Computed values

crystal	space group	case	functional	remark	result	observed
CuPt-ordered GaAlAs$_{2}$	-	-	GW (G0W0@PBE)	-	calculated VBM–CBM gap 1.48 eV	-
ZrZn$_{2}$Al	P4/mmm, tetragonal	-	PBE	-	volume per atom 16.9 A^3/atom	-
lead metatantalate	Pnma, orthorhombic	uniaxial [001] strain of -0.8%	PBEsol	-	distance from lead to the furthest atom in its first coordination sphere 2.713 angstrom; mean lateral strain ε$_{lat}$ 0.268 %	-
AgCuNiSn	F-43m	-	PET-OMat-S (machine-learned potential)	without LO-TO splitting	highest Γ-point phonon frequency 171 cm-1	-
Re$_{2}$MoO$_{9}$	P4/mmm, tetragonal	-	PBE	-	electronic density of states near the Fermi level (within about 0.4 eV) 0.165 states/eV per atom	-
TiNb$_{2}$CN$_{2}$	P$\bar{6}$m2, hexagonal	-	PET-OMat-S (machine-learned potential)	without LO-TO splitting	highest Γ-point phonon frequency 650 cm-1	-
BaSrZr$_{2}$O$_{6}$	Amm2, orthorhombic	-	rigid-ion Morse (force field)	doubtful	volume per atom 14.6 A^3/atom	-
WMoN$_{2}$	P3m1, trigonal	-	PBEsol	doubtful: the average over energy may be far from the value at the Fermi level itself, and can even change the other way	electronic density of states near the Fermi level (within about 0.2 eV) 0.673 states/eV per atom	-
Fe2GaSb	P21	-	PBE	-	volume per atom 14.7 A^3/atom	-
InI	Cmcm	+1.6% uniaxial strain along [010]	PBEsol	-	calculated VBM–CBM gap 0.89 eV	-
NbMoS$_{4}$	P$\bar{6}$m2, hexagonal	-	GFN1-xTB (tight binding)	-	DOS at E$_{F}$ 0.891 states/eV per atom	-
europium selenide	Fm$\bar{3}$m, cubic	-	r²SCAN	doubtful: it includes the strain energy of another functional's geometry	ΔE$_{f}$ -2.33 eV atom⁻¹	formation enthalpy = -450.4 kJ/mol (298 K)
tetragonal calcium peroxide	-	-	HSE06	-	calculated VBM–CBM gap 4.98 eV	-
Na4AsBr	I4/mmm	-	SCAN	without LO-TO splitting	highest Γ-point phonon frequency 212 cm-1	-
CoFe$_{2}$Ni	P4/mmm, tetragonal	-	LDA (VWN)	-	total magnetic moment per atom 1.79 μB/atom	-
potassium lutetium sulfide	R$\bar{3}$m, rhombohedral	biaxial ε$_{∥}$ = -3%, (10$\bar{1}$0) plane	r²SCAN	-	volume per atom 23.6 A^3/atom	unstrained KLuS2 (R-3m): volume = 24.61 Å³/atom (301 K, diffraction)